{"compound": "sinoite (Si2N2O)", "method": "DFT-LDA", "calculated band gap [eV]": 5.2}
{"compound": "orthorhombic antiperovskite Ca3SiO", "space_group": "Pnma", "system": "at 4.5 GPa", "method": "r2SCAN meta-GGA", "calculated band gap [eV]": 0.2, "measured": "Ca3SiO (Pnma) at ambient pressure: band gap 0.87 eV (powder, diffuse reflectance)"}
{"compound": "Sb2Te3", "space_group": "P-3m1", "system": "ε_[1-100] = +1%, uniaxial", "method": "HSE06+D3", "calculated band gap [eV]": 0.6, "measured": "unstrained Sb2Te3 (tetradymite, R-3m): band gap 0.3 eV (298 K)"}
{"compound": "Au6MnTa", "space_group": "C2/m", "method": "HSEsol", "calculated band gap [eV]": 0.0}
{"compound": "RuW3Ni2Ag2Al8", "space_group": "Fmmm", "method": "DFT (PBEsol)", "calculated band gap [eV]": 0.0}
{"compound": "Ag7Cu3", "space_group": "C2/m", "method": "HSE06 hybrid DFT", "calculated band gap [eV]": 0.0}
{"compound": "ordered Ga2SiTe0.5Se0.5", "space_group": "I-4", "system": "at 1 GPa", "method": "r2SCAN meta-GGA", "calculated band gap [eV]": 0.9}
{"compound": "PtTe2", "space_group": "P-3m1", "method": "r2SCAN+D3(BJ)", "calculated band gap [eV]": 0.0, "measured": "PtTe2 (layered 1T, P-3m1): band gap 0.5 eV (monolayer, scanning tunneling spectroscopy)"}
{"compound": "Hf4N3", "space_group": "C2/m", "method": "HSE06 hybrid DFT", "calculated band gap [eV]": 0.0}
{"compound": "Ga2CS", "space_group": "I-42d", "system": "cell parameters taken from Al2CS", "method": "HSEsol", "calculated band gap [eV]": 2.3}
{"compound": "SbAlI6", "space_group": "C2/m", "method": "AK13", "calculated band gap [eV]": 2.7}
{"compound": "GeH3Cl", "space_group": "Cmc21", "method": "DD-r2SCANH", "calculated band gap [eV]": 8.0}